First-principles data

Crystal & Space group & Case & Functional & Remark & Result & experiment \\
\hline
TlCu4Mg7Al4Se16 & P2 & - & r2SCAN & - & cell volume per atom 24.4 Å3/atom & - \\
antifluorite Li$_{2}$O & - & (111) slab & r2SCAN & - & VBM depth below vacuum 4.11 eV & - \\
monoclinic Al$_{4}$Ge$_{3}$O$_{12}$ & C2/m, monoclinic & - & r2SCAN & - & shear modulus 115 GPa; modulus of elasticity 292 GPa & - \\
tetragonal AlCuLiPt$_{4}$Zn & P4/mmm, tetragonal & (112) slab & PBEsol & - & work function Φ 4.85 eV & - \\
tetragonal As$_{2}$CsCuNi$_{12}$Zn$_{9}$ & P4/mmm, tetragonal & - & PBEsol & - & net spin moment 0.00 μ_B/atom & - \\
orthorhombic Mg$_{3}$S$_{4}$V & Cmmm, orthorhombic & start: r²SCAN & DFT (r2SCAN) & - & E$_{g}$ (r2SCAN starting point of G0W0) 1.85 eV & - \\
FeAsO4 & Cmcm & - & r2SCAN+U & - & formation energy -1.54 eV per atom & FeAsO4 (P21/c): formation enthalpy = -899 kJ/mol, or -1.553 eV/atom (298.15 K, calorimetry) \\
monoclinic Ba$_{5}$O$_{15}$Ti$_{4}$ & C2/m, monoclinic & - & a learned potential, on slabs that it relaxed and DFT didn't & - & area-weighted surface energy of the Wulff shape (MLIP-relaxed slabs, no DFT relaxation) 0.78 J/m^2; surface area share of the dominant form in the equilibrium morphology (slabs relaxed by ML potential, not DFT) 54 %; flatness of the Wulff construction from slabs optimized with a machine-learned interatomic potential and not with DFT 2.09; Wulff shape elongation (MLIP-relaxed slabs, no DFT relaxation) 1.06; Wulff shape sphericity (MLIP-relaxed slabs, no DFT relaxation) 0.80 & - \\
Hf7O13(TeO3) & P1 & - & HSE06 & - & calculated E$_{gap}$ with SO coupling 4.71 eV & - \\
Rb4Gd2MgHfO8 & Cmcm & - & r2SCAN+rVV10 & - & formation energy -2.80 eV per atom & - \\
K2CaOsO6 & Fm-3m & - & r2SCAN & - & net spin moment 0.00 μ_B/atom & - \\
monoclinic fergusonite LuNbO$_{4}$ & - & - & HSE06 & - & cell volume per atom 11.9 Å3/atom & - \\
BeGa23Nb5PO48 & P1 & - & r2SCAN & the magnetic order is undecided & net spin moment 0.01 μ_B/atom & - \\
orthorhombic C$_{5}$Hf$_{3}$Ta$_{2}$ & Immm, orthorhombic & - & r2SCAN & - & net spin moment 0.00 μ_B/atom & - \\
orthorhombic CdO$_{5}$Ti$_{2}$ & Cmcm, orthorhombic & - & r2SCAN & - & shear modulus 52 GPa; modulus of elasticity 142 GPa & - \\
monoclinic F$_{16}$Hf$_{3}$MoO$_{2}$Te$_{3}$ & C2, monoclinic & - & r2SCAN & - & clamped-ion permittivity ε$_{∞}$ computed with the r2SCAN functional 3.16 & - \\
tetragonal ordered BaMg$_{0.5}$Zn$_{1.5}$As$_{2}$ & P4$_{2}$/mcm, tetragonal & - & r2SCAN+rVV10 & - & theoretical density 5.66 g/cm3; formation energy with respect to competing phases 25 meV/atom; cohesion energy 3.25 eV per atom & - \\
hexagonal B$_{6}$Ir$_{3}$Nb$_{4}$ & P$\bar{6}$m2, hexagonal & (0001) slab & r2SCAN & - & surface energy γ 2.05 J/m^2 & - \\
monoclinic ordered In$_{0.5}$Ga$_{1.5}$S$_{3}$ & Pc, monoclinic & - & r2SCAN+rVV10 & - & calculated energy gap 2.03 eV & - \\
Y6In3O2 & I4/mmm & - & r2SCAN+rVV10 & - & bulk modulus B 72 GPa & - \\
cubic Cs$_{3}$F$_{6}$Gd & Ia$\bar{3}$, cubic & (110) slab & r2SCAN+rVV10 & - & surface energy γ 0.31 J/m^2 & - \\
Sr3La8Al16Th5O48 & I-42m & (110) surface & r2SCAN & - & surface energy γ 1.47 J/m^2 & - \\
hexagonal N$_{8}$TaW$_{6}$ & P6$_{3}$/mmc, hexagonal & - & r2SCAN & - & cell volume per atom 10.6 Å3/atom & - \\
rhombohedral Ag$_{8}$HfNb$_{7}$O$_{24}$ & R3, rhombohedral & (01$\bar{1}$2) slab & r2SCAN & - & surface energy γ 0.96 J/m^2 & - \\